Computed values

We ran hybrid DFT (HSE06) on tetragonal Cr-Ni-Ag compound CrNi$_2$Ag (P4/mmm) and found that its mean density of states in a window of roughly ±0.2 eV centred on E$_F$ is 0.626 states/eV per atom and its Fermi-surface average of v$_F$ is 4.180 10⁵ m/s.

When cubic MgO$_2$ is calculated with hybrid DFT (HSE06), the theoretical smallest direct gap is 6.423 eV. In experiments on MgO2 (Pa-3), the optical gap is 4.41 eV (nanostructure, UV-Vis absorption).

When tetragonal SiO$_2$ (I$\bar{4}$) is calculated with r²SCAN+D3(BJ) (remark: without LO-TO splitting), the highest Γ-point phonon frequency is 1186 cm-1. In the lab, SiO2 (P42/mnm) shows a highest zone-centre phonon of 966.2 cm⁻¹ (Raman).

We ran hybrid DFT (HSE06) on B1 ZnO (uniaxially strained by -1% along [001]) and found that its ρ is 6.937 g/cc, its avg. NN distance r$_{NN}$ is 2.116 Å, its shortest Zn–X distance (X in the first shell) is 2.116 Å, its d$_{max}$ from Zn to its first coordination shell is 2.146 Å and its mean strain normal to the load axis is 0.390 %. Experimentally, unstrained ZnO (rock salt, Fm-3m) has a density of 6.91 g/cm³.

When orthorhombic Ba$_2$SiS$_4$ (Ama2) is calculated with r²SCAN+D3(BJ), the static relative permittivity is 10.8.

We ran DFT (r2SCAN) on rhombohedral cesium yttrium indium bromide CsYIn$_2$Br$_6$ (R3) and found that its static relative permittivity is 12.6.

When monoclinic Sr$_4$O$_2$IBr$_3$ (Cm) is calculated with r²SCAN+D3(BJ) (remark: doubtful: it includes the strain energy of another functional's geometry), the formation energy from the elements is -2.76 eV atom⁻¹.

We ran PBE0 on rhombohedral BaSrLaRuO$_6$ (R3) (remark: not the ground state) and found that its compression modulus is 130 GPa.

We ran rev-vdW-DF2 on Sc2S2Se (Immm) and found that its Hill shear modulus is 37.33 GPa, its VRH Young's modulus is 92.33 GPa, its polycrystalline Poisson's ratio ν (Hill average) is 0.237, its polycrystalline P-wave velocity is 5.588 km s⁻¹ and its transverse wave speed c$_T$ in a polycrystalline solid is 3.283 km s⁻¹.

When RePt5 (Cmmm) is calculated with DFT (r2SCAN), the ρ is 21.25 g/cc, the avg. NN distance r$_{NN}$ is 2.728 Å, the unit-cell edge length a is 3.899 Å, the unit-cell edge length b is 11.86 Å, the unit-cell edge length c is 3.925 Å and the average distance from the Re site to its 12 nearest neighbors is 2.746 Å.

We ran DFT (r2SCAN) on Ti$_3$C$_2$Si MAX phase and found that its mean density of states in a window of roughly ±0.4 eV centred on E$_F$ is 0.300 states/eV per atom.

We ran hybrid DFT (HSE06) on rhombohedral BaMgSe$_2$O$_6$ (R$\bar{3}$) and found that its mean atomic volume is 15.0 A^3/atom.

When tetragonal Sc-Zr-Al compound ScZr$_2$Al (P4/mmm) is calculated with hybrid DFT (HSE06) (remark: without LO-TO splitting), the highest Γ-point phonon frequency is 245 cm-1.

We ran M06 on BaAgP (P-6m2) (-3% uniaxial strain along [0001]) and found that its theoretical band-gap energy is 1.40 eV.

We ran hybrid DFT (HSE06) on cubic cobalt aluminum silicide Co$_2$AlSi (Fm$\bar{3}$m) (remark: without LO-TO splitting) and found that its highest Γ-point phonon frequency is 373 cm-1.

We ran DFT-LDA on Ta4AuC2S (P-6m2) and found that its formation energy from the elements is -0.69 eV atom⁻¹.

We ran hybrid DFT (HSE06) on rhombohedral Sn$_3$Ge$_2$SiN$_8$ (R3m) (at a pressure of 1.5 GPa) and found that its theoretical band-gap energy is 2.07 eV.

We ran DFT (r2SCAN) on BeTe (P42/mnm) and found that its ε$_∞$ (isotropic average) is 6.526, its isotropically averaged refractive index n(λ → ∞) is 2.554 and its refractive index difference n$_e$ − n$_o$ is -0.050. When BeTe (F-43m) is measured, the refractive index is 2.65 (at 589 nm). When BeTe (zinc blende, F-43m) is measured, the electronic permittivity is 7 (298 K, infrared reflection).

We ran LC-ωPBE on trigonal B$_2$NP (P3m1) and found that its theoretical band-gap energy is 5.92 eV.

When InGaSc2N4 (R3m, No. 160) (at the lattice parameters of InGaAl2N4) is calculated with hybrid DFT (HSE06), the theoretical smallest direct gap is 2.966 eV.

When tetragonal beryllium scandium aluminum selenide BeScAlSe$_4$ (I$\bar{4}$) (at the lattice parameters of BeGaAlSe$_4$) is calculated with DD-r²SCANH, the theoretical smallest direct gap is 3.646 eV.

When Mg3Cu2In (P4/mmm) (on the lattice of Mg3Au2In) is calculated with DFT (r2SCAN), the wavenumber of the lowest-lying optical phonon at the Brillouin zone centre (negative if imaginary) is 63.74 cm-1.

We ran PET-MAD-S 1.6 (machine-learned potential) on hexagonal YTlSSe (P$\bar{6}$m2) (uniaxially strained by -1.2% along [0001]) and found that its mean atomic volume is 27.5 A^3/atom.

We ran PET-OMAD-S (machine-learned potential) on monoclinic copper silver gallium oxide CuAgGa$_2$O$_4$ (P2/m) and found that its compression modulus is 154 GPa.